First-principles data

Zr2N2O in I4/mmm was studied in MACE-MPA-0+D3(BJ) (machine-learned potential), where its volume equals 18.0 Å³/atom.
Within PBEsol, Ba2VO4 in Fmmm is found to have a volume of 14.4 Å³/atom.
Within MACE-MPA-0 (machine-learned potential), ordered Sn1.5Si0.5C in P1 is found to have a volume of 20.0 Å³/atom.
LaYAgCu in F-43m was studied in r2SCAN, where its volume equals 24.3 Å³/atom.
Within LDA, LaTi2O6 in I-42m is found to have a volume of 12.3 Å³/atom.
Rb3RhClF5 in Cm was studied in PBEsol, where its volume equals 23.7 Å³/atom.
Within PBEsol, FeRh4PtGa2 in P4/mmm is found to have a volume of 13.6 Å³/atom.
In experiments on NbAs2 (C2/m), the volume is 18.01 Å³/atom (295 K, diffraction). Within MACE-MPA-0 (machine-learned potential), NbAs2 in C2/m is found to have a volume of 18.1 Å³/atom.
La3Al3Si in Imm2 was studied in PBEsol, where its volume equals 25.8 Å³/atom.
RbSnCl3 in P21/m was studied in r2SCAN+D3(BJ)-ATM, where its volume equals 32.2 Å³/atom.
Ir4AgCu in Amm2 was studied in PET-OMat-S (machine-learned potential), where its volume equals 14.6 Å³/atom.
Hf2SnSSe5 in Cm was studied in rVV10, where its volume equals 25.9 Å³/atom.